Calculated properties

1. HfPd₅Zn [P4/mmm, #123]: TPSS density of states within about 0.2 eV of the Fermi level 0.518 states/eV per atom
2. FeB (iron monoboride) [Cmcm, #63], -1.2% equibiaxial strain in (001): r2SCAN meta-GGA density of states within about 0.2 eV of the Fermi level 0.471 states/eV per atom, mean Fermi velocity 3.930 10⁵ m/s, spin polarisation near the Fermi level -48.41 %, largest spin moment on one atom 1.991 μB, energy relative to the unstrained cell 3.800 meV/atom, mean in-plane stress, positive in tension -6.176 GPa; vs lab value: unstrained FeB (Pnma): ordered moment = 1.1 μB (for Fe, 4 K, magnetisation)
3. 211 MAX phase vanadium aluminium carbide, -1.5% (101̄0) biaxial strain, out-of-plane dimension fixed: DFT-LDA density of states within about 0.2 eV of the Fermi level 0.541 states/eV per atom
4. LaCu2Sn3 [P6/mmm]: r2SCAN meta-GGA (remark: doubtful) density of states within about 0.2 eV of the Fermi level 0.416 states/eV per atom
5. PbAgBi [P63mc], on the lattice of CdAgBi: HISS density of states within about 0.2 eV of the Fermi level 0.222 states/eV per atom
6. WZrO₄ [Imm2, #44]: PBEsol+U density of states within about 0.2 eV of the Fermi level 0.639 states/eV per atom
7. TiV₂Ir [P4₂/mmc, #131]: HSE06 hybrid DFT density of states within about 0.2 eV of the Fermi level 0.574 states/eV per atom
8. La₃Zn₂Al [P4/mmm, #123]: r2SCAN meta-GGA density of states within about 0.2 eV of the Fermi level 0.998 states/eV per atom, Drude plasma energy (mean over directions) 4.034 eV, Drude plasma energy (in the basal plane) 3.870 eV, Drude plasma energy (along c) 4.343 eV, resistivity times mean free path, ρλ (mean over directions) 13.49 10⁻¹⁶ Ω m², resistivity times mean free path, ρλ (in the basal plane) 13.14 10⁻¹⁶ Ω m²
9. Mo₃Bi [Pm3̄n, #223]: SCAN+rVV10 (remark: doubtful) density of states within about 0.2 eV of the Fermi level 0.720 states/eV per atom
10. NiRhAl2 [R3m], on the lattice of NiAgAl2: DFT (PBEsol) density of states within about 0.2 eV of the Fermi level 0.694 states/eV per atom, mean Fermi velocity 3.797 10⁵ m/s
11. V2CuGa [Pmmm]: MS2 density of states within about 0.2 eV of the Fermi level 0.875 states/eV per atom, mean Fermi velocity 3.055 10⁵ m/s
12. Ta₂VCo₂Ni [C2/m, #12]: HSE06 hybrid DFT density of states within about 0.2 eV of the Fermi level 0.501 states/eV per atom, shear modulus (Hill average) 134.0 GPa, Young's modulus (Hill average) 341.7 GPa, Poisson's ratio (Hill average) 0.275, longitudinal speed of sound in a polycrystal 5.852 km/s, transverse speed of sound in a polycrystal 3.258 km/s